Computed values

Task: estimate the optB88-vdW result for In$_2$Ga$_2$SSe$_3$ (space group P3m1, #156) (-1% biaxial strain in the (0001) plane).
Answer: calculated band gap 0.67 eV

Q: What does rev-vdW-DF2 give for HfNbCN (space group P4/mmm) (on the lattice of TiNbCN)?
A: The calculated band gap is 0.00 eV.

Task: estimate the PBE result for GeBiGaS4 (space group I-4m2) (at 0.5 GPa).
Answer: calculated band gap 0.00 eV

Q: What does GLLB-SC give for Al$_4$P$_2$AsSb (space group Cm, #8)?
A: The calculated band gap is 1.57 eV.

Q: What does GFN1-xTB (tight binding) give for TaWMo$_2$S$_8$ (space group Pmm2, #25) (+0.8% uniaxial strain along [001])?
A: The calculated band gap is 0.00 eV.

Q: What does PBEsol give for CsRbMnF$_6$ (space group F$\bar{4}$3m, #216)?
A: The calculated band gap is 2.52 eV.

Q: What does PBE0@PBE give for GeSi4C5 (space group P3m1)?
A: The calculated band gap is 3.11 eV.

Task: estimate the r²SCANh result for ScAl$_3$N$_4$ (space group Cm, #8) (Cm order with 42% unlike pairs).
Answer: calculated band gap 4.89 eV

Q: What does PBE give for TiW$_7$ (space group P2/m, #10)?
A: The calculated band gap is 0.00 eV.

Q: What does WC give for BaSrZr$_2$O$_6$ (space group P4/mmm, #123) (P4/mmm order with 67% unlike pairs)?
A: The calculated band gap is 3.13 eV.

Task: estimate the PBE result for Pb$_2$ZrTiO$_6$ (space group P4mm, #99) (+1.5% uniaxial strain along [110]).
Answer: calculated band gap 2.45 eV

Q: What does HSE06@PBE give for NaLiP$_2$F$_{12}$ (space group R$\bar{3}$m, #166)?
A: The calculated band gap is 9.60 eV.

Task: estimate the AM05 result for PbAl$_2$TiO$_6$ (space group I$\bar{4}$2m, #121) (at 10 GPa).
Answer: calculated band gap 0.80 eV

Q: What does r2SCAN give for Mg4CBr4 (space group I4/mmm)?
A: The calculated band gap is 1.48 eV.

Task: estimate the HSE06 result for TiSiO$_4$ (space group Cmmm, #65) (on the lattice of SnSiO4).
Answer: calculated band gap 2.47 eV

Task: estimate the GW (G0W0@PBE) result for scheelite-type NaO$_4$I (+3% biaxial strain in the (001) plane).
Answer: calculated band gap 4.39 eV

Task: estimate the LDA result for α-Hg2MoO4 (space group C2/c) (+2.4% uniaxial strain along [001], other dimensions held).
Answer: calculated band gap 1.49 eV

Task: estimate the HSE06@PBE result for Na$_2$CO$_3$ (space group C2/m, #12) (+3% biaxial strain in the (010) plane).
Answer: calculated band gap 5.41 eV

Q: What does LDA give for WMoS2Se2 (space group P3m1) (+1% uniaxial strain along [11-20])?
A: The calculated band gap is 0.65 eV.
When WMoS2Se2 (alloy, P63/mmc) is measured, the optical gap is 1.74 eV (nanostructure, UV-Vis absorbance).

Task: estimate the PBE+U result for a 2D slab of WMoSe$_4$.
Answer: calculated band gap 1.33 eV

Task: estimate the HSE06@PBE result for Y$_2$GeSiO$_7$ (space group C2/m, #12) (C2/m order with 100% unlike pairs).
Answer: calculated band gap 6.30 eV

Task: estimate the PBEsol result for CdCs2I6Pb (space group Fm-3m).
Answer: calculated band gap 1.01 eV

Task: estimate the LDA result for La$_2$Ti$_2$O$_7$ (space group Cmc2$_1$, #36).
Answer: calculated band gap 2.75 eV
Experimentally, La2Ti2O7 (monoclinic perovskite, P21) has a band gap of 3.8 eV.

Q: What does r2SCAN give for Sc$_2$InAl$_3$Cu$_3$O$_{12}$ (space group Cm, #8)?
A: The calculated band gap is 0.00 eV.